Simulation summary

* monoclinic NbWS4 (Cm, no. 8), freestanding sheet, 3L: PBE+D3(BJ) energy of cleavage 0.64 J/m²
* β′-CuZn, substitutional Fe impurity at the Cu site (Fe_{Cu}), doped with 25% iron: PBEsol cell parameter a 2.889 angstrom, mean dopant-site bond length (CN = 8) 2.502 angstrom, atomic volume change ΔΩ/Ω_0 -1.715 %
* hcp Ru (P63/mmc), (0001) surface, 4.2 Å film: PBEsol DOS near E_F (about ±0.2 eV) 1.343 states/eV per atom
* monoclinic ZnSnO3 (C2/m, no. 12): HSE06@PBE calculated smallest valence-to-conduction band gap at the same k-point 2.368 eV [experiment: ZnSnO3 (R-3): optical gap = 3.7 eV (at an unstated temperature, by optical absorption)]